Calculated properties

We ran HSE06+D3 on AgInO(AsO4) (space group P-1, No. 2) and found that its calculated band gap is 2.2 eV. When LaGeO2(PO4) (space group P-1) is calculated with r2SCAN+rVV10, the calculated band gap is 3.2 eV. When GdBiO3 (space group P63/mmc, No. 194) is calculated with HSE06, the calculated band gap is 3.0 eV. In experiments on GdBiO3 (fluorite-type cubic, Fm-3m), the band gap is 2.25 eV (powder, UV-Vis diffuse reflectance). When Ni4P5 (space group C2/m) (no spin) is calculated with r2SCAN+rVV10, the calculated band gap is 0.0 eV. We ran r2SCAN+rVV10 on CoGeNS2 (space group P-3m1, No. 164) and found that its calculated band gap is 0.1 eV. When Rh(CO2)(CO3) (space group R32) is calculated with r2SCAN+rVV10, the calculated band gap is 1.1 eV. We ran r2SCAN+rVV10 on Ir2Sb3O8 (space group Cc, No. 9) (nonmagnetic calculation) and found that its calculated band gap is 0.0 eV. We ran HSE06 on Sc2Te3 (space group R-3c, No. 167) and found that its calculated band gap is 1.1 eV.